At the HSE06 level, Hg substituting for Cd (next to 1 S and 3 Se) in Cd4SSe2Te (space group P3m1) (1 in 16) shows a computed widest gap near the Fermi level of 0.840 eV and a computed gap between filled and empty levels of 0.840 eV.

At the HSE06@PBE level, a neutral Sn-on-Ge antisite in GeSn3O8 (space group P2/m) (48-atom cell) shows a computed widest gap near the Fermi level of 2.927 eV and a computed gap between filled and empty levels of 2.927 eV.

At the LDA level, willemite-II Si3N4 (space group I-43d) shows a computed widest gap near the Fermi level of 3.869 eV and a computed gap between filled and empty levels of 3.869 eV. In experiments on Si3N4 (amorphous), the band gap is 5.0 eV (stoichiometric).

According to HSEsol, AgCuS (space group Cmcm) has a computed widest gap near the Fermi level of 1.064 eV and a computed gap between filled and empty levels of 1.064 eV. Measurements on AgCuS (room-temperature orthorhombic (beta), Cmc21) find a band gap of 1.25 eV (powder, 300 K, diffuse reflectance).

According to HSE06@PBE, a neutral O vacancy (site 2 of 2) in SrCaAu4O8 (space group I-4) (28-atom cell) has a computed widest gap near the Fermi level of 2.237 eV and a computed gap between filled and empty levels of 2.237 eV.

At the PBE level, the neutral point defect V_Al in ScAlN2 (space group C2/m) (biaxially strained by +1% in the (11-20) plane ({110} in cubic notation), cell of 36 atoms) shows a computed widest gap near the Fermi level of 1.130 eV and a computed gap between filled and empty levels of 0.000 eV.

At the rSCAN level, LiC (space group Immm) (under -1.5% of biaxial strain in the (100) plane) shows a computed widest gap near the Fermi level of 3.747 eV and a computed gap between filled and empty levels of 3.747 eV.

At the revPBE level, the neutral point defect V_P (next to 4 Al) in GaAl4P5 (space group I-4) (30-atom supercell) shows a computed widest gap near the Fermi level of 0.961 eV and a computed gap between filled and empty levels of 0.042 eV.

According to PBE, the neutral point defect Sb_Se in a sheet of Sb2SeTe2 (35-atom supercell) (remark: doubtful: the moment doesn't fit the electron count, so bands are partly filled on this k-mesh) has a computed widest gap near the Fermi level of 0.758 eV and a computed gap between filled and empty levels of 0.000 eV.

According to PBE, the point defect As_Se in Cd2SSe (space group P3m1) (25% As doping, -2.4% biaxial strain in the (0001) plane) has a computed widest gap near the Fermi level of 0.275 eV and a computed gap between filled and empty levels of 0.000 eV.

According to PBEsol, the point defect Co_Al in MgInAlO4 (space group Imma) (sublattice concentration 1/4) (remark: doubtful) has a computed widest gap near the Fermi level of 1.128 eV and a computed gap between filled and empty levels of 1.128 eV.

According to PBEsol, the point defect Ga_Si (site 3 of 4) in SnSi4C5 (space group P3m1) (dopant: Ga, 25%) has a computed widest gap near the Fermi level of 0.823 eV and a computed gap between filled and empty levels of 0.000 eV.